Simulation summary

At the HSE06 level, ScGa2AlN4 (P-42m) shows a theoretical Eg^dir of 4.138 eV.
At the OFR2 level, CaRh3SnGe (P-6m2) shows a theoretical band gap of 0.00 eV.
According to vdW-DF3-opt2, BiSF (P3m1, No. 156) (remark: without LO-TO splitting) has a highest optical phonon frequency at Γ of 276 cm-1.
At the HSE06 level, CsFeF6 (R-3m) (on the lattice of CsOsF6) shows a net magnetic moment μ of 0.38 Bohr magnetons per atom.
According to rVV10, AlBN2 (P-4m2, No. 115) has a theoretical Eg^dir of 3.277 eV.
As measured, PdTe2 (P-3m1) has a bulk modulus of 59 GPa (trigonal layered CdI2-type, powder, 300 K, high-pressure XRD). According to PET-OMAD-S (machine-learned potential), CdI2-type palladium ditelluride has a bulk modulus B0 of 76 GPa.
At the PBEsol level, MoFe2Ni (P4/mmm, No. 123) (pressure: 2.5 GPa) shows a net magnetic moment μ of 0.41 Bohr magnetons per atom.
According to PBEsol, Pd5Ge (R32, No. 155) (with the lattice vectors of Pd5Sn) has a mean density of states in a window of roughly ±0.2 eV centred on EF of 0.834 states/eV per atom.